SnTiTe4 (tin titanium telluride) in P-3m1, #164 | rev-vdW-DF2 | ΔHf: -0.37 eV atom⁻¹
zinc-blende gallium nitride in F-43m, #216, +1.5% [111] uniaxial strain | Tersoff (force field) | V/N: 11.5 Å³/atom; vs measured: unstrained GaN (P63mc): volume 11.52 Å³/atom (diffraction)
K2TaNbO6 (potassium tantalum niobium oxide) in P4/mmm, #123, (110) biaxial strain, ε = +0.5% | PET-MAD-S 1.6 (machine-learned potential) | lowest zone-centre optic mode frequency (negative when imaginary): -195.0 1/cm
LiGdOS in P4/nmm, #129, (001) biaxial strain, ε = +1% | PBE | strain along the (001) plane normal: -0.747 %
ordered Sn0.5Si0.5O2 in P2, #3, (100) biaxial strain, ε = +1.6% | PBE | V/N: 15.0 Å³/atom
CaHgSb (calcium mercury antimonide) in P-62m, #189 | MACE-MPA-0 (machine-learned potential) (remark: without LO-TO splitting) | ω_max(Γ): 138 1/cm
ordered ZrS0.5Se1.5, two-dimensional (2D) nanosheet | PBE | EA: 5.14 eV
VPt3Se8 (vanadium platinum selenide) in P-3m1, #164, -1% [1-100] uniaxial strain | optB86b-vdW | calculated bandgap: 0.00 eV
Sc3Ga3WO12 (scandium gallium tungsten oxide) in R3, #146 | revTPSS | mh* (harmonic average over directions): 2.654 m_e
CdZn2S3 (cadmium zinc sulfide) in P3m1, #156, +3% strain along [11-20], no Poisson relaxation | HSE06@PBE | calculated bandgap: 2.27 eV
InSe in R3m, at 1.5 GPa | vdW-DF-cx | calculated bandgap: 0.31 eV; vs measured: InSe (rhombohedral, R3m) at ambient pressure: band gap 1.32 eV (indirect)
InGaN2 in P4/mmm | PBE | incompressibility: 169 GPa